Simulation summary

We ran GLLB-SC on GaAl2Sb3 in P3m1 and found that its computed minimum direct band gap is 0.799 eV.

We ran PBE0@PBE on ordered Ge1.5Si1.5N4 in Pm and found that its computed minimum direct band gap is 5.635 eV.

We ran HSE06@PBE on magnesium metagermanate in R32 (at 4 GPa) and found that its computed minimum direct band gap is 4.698 eV. Measurements on MgGeO3 (Pbca) at ambient pressure find an optical gap of 5.68 eV (polycrystal, 295 K, diffuse reflectance).

When hafnium tetrachloride in P2/c is calculated with TPSS, the computed minimum direct band gap is 4.102 eV.